Q: What does MS0 give for B4P2BiSb in P-4m2, #115?
A: The calculated min. direct gap is 0.815 eV.

Task: estimate the PBEsol result for omega-phase titanium (-1.5% [0001] uniaxial strain).
Answer: volume per atom 16.3 Å^3/atom
Experiment gives unstrained Ti (P63/mmc) a volume of 17.64 Å³/atom (diffraction).

Task: estimate the PBEsol result for ordered LaIn0.5Ga0.5O3 in R-3, #148 (remark: without LO-TO splitting).
Answer: ω_max(Γ) 658 cm-1

Task: estimate the DSH result for C2H6Zn in P21/c.
Answer: calculated VBM–CBM gap 7.18 eV

Task: estimate the SevenNet-0 (machine-learned potential) result for LuSbS4 in C2/c, #15 (remark: without LO-TO splitting).
Answer: ω_max(Γ) 320 cm-1

Q: What does PBEsol give for VCo5 in Cmmm (remark: doubtful)?
A: The volume per atom is 10.5 Å^3/atom.

Task: estimate the r²SCAN result for the Hf-Co-Ag compound HfCo2Ag in P4/mmm, #123.
Answer: D(E) averaged from about 0.2 eV below to about 0.2 eV above EF 0.345 states/eV per atom, average Fermi velocity 3.389 10⁵ m/s, electron spin polarization in an energy window around EF -81.17 % and largest local magnetic moment (spin contribution) 0.796 μ_B

Task: estimate the r2SCAN+D3(BJ) result for SiF4 (silicon tetrafluoride) in I-43m, #217 (remark: doubtful: two programs disagree under rVV10).
Answer: volume per atom 14.8 Å^3/atom
Experiment gives it a volume of 15.83 Å³/atom (diffraction).

Q: What does optPBE-vdW give for the calcium platinum germanide CaPtGe in Imm2, #44 (at 3 GPa)?
A: The D(E) averaged from about 0.2 eV below to about 0.2 eV above EF is 0.362 states/eV per atom.

Q: What does MACE-MPA-0 (machine-learned potential) give for ordered Mg0.5Zn0.5PbTe2 in R3m, #160 (at the lattice parameters of MgHg2ZnTe4) (remark: without LO-TO splitting)?
A: The ω_max(Γ) is 263 cm-1.

Q: What does HSE06 give for Ta2NbIrNi2 in I4mm?
A: The calculated VBM–CBM gap is 0.00 eV.

Task: estimate the PET-MAD-S 1.6 (machine-learned potential) result for the Hf-Ta-W-Mo compound HfTaWMo in Pmmm, #47 (at the lattice parameters of TiTaWMo) (remark: without LO-TO splitting).
Answer: ω_max(Γ) 230 cm-1